First-principles data

When rhombohedral InGaO<sub>3</sub> [R3c] is calculated with r2SCAN, the total magnetic moment per atom is 0.00 μ_B/atom. We ran r2SCAN on tetragonal Pt<sub>15</sub>MoS<sub>16</sub> [I-4] and found that its compression modulus is 152 GPa. When cubic Sc<sub>4</sub>Os<sub>2</sub>N [Fd-3m] is calculated with r2SCAN, the atomic volume is 16.2 Å³/atom. We ran r2SCAN on cubic ScWC<sub>2</sub> [Fd-3m] and found that its shear modulus μ is 204 GPa and its Young's modulus (Y) is 489 GPa. We ran r2SCAN on ZnIn2SiAs4 [I-4] and found that its total magnetic moment per atom is 0.00 μ_B/atom. When Lu2Sc3O7 [C2/m] is calculated with PBEsol, the ρ is 7.28 g/cm³, the energy above the lowest-energy combination of other phases is 15 meV per atom and the total DOS at the Fermi energy is 0.10 per eV per atom. We ran r²SCAN+rVV10 on 2H-LiNbSe<sub>2</sub> and found that its total magnetic moment per atom is 0.00 μ_B/atom. We ran revTPSS on cubic Cu<sub>2</sub>P [Fm-3m] and found that its formation enthalpy is -0.02 eV/atom. We ran r2SCAN on BiSbSiO6 [P312] and found that its computed direct band gap is 3.70 eV. When LaAsO4 [I41/amd] is calculated with r2SCAN, the computed direct band gap is 4.81 eV. When monoclinic Ni<sub>3</sub>V<sub>2</sub>O<sub>8</sub> [P2<sub>1</sub>/c] is calculated with r²SCAN+U, the largest site-resolved magnetic moment is 1.68 Bohr magnetons, the magnetization is 0.00 T and the energy gain of the FM state over the most stable alternative spin configuration is -15 meV per magnetic atom. In the lab, Ni3V2O8 (Cmce) shows an ordered moment of 2.4 μB (single crystal, for Ni, 0.1 K, single-crystal neutron diffraction). We ran r2SCAN on PbTi3O7 [R-3] and found that its ρ is 5.03 g/cm³ and its E<sub>coh</sub> per atom is 6.26 eV/atom. Experimentally, PbTi3O7 (monoclinic, P21/m) has a density of 5790 kg/m³.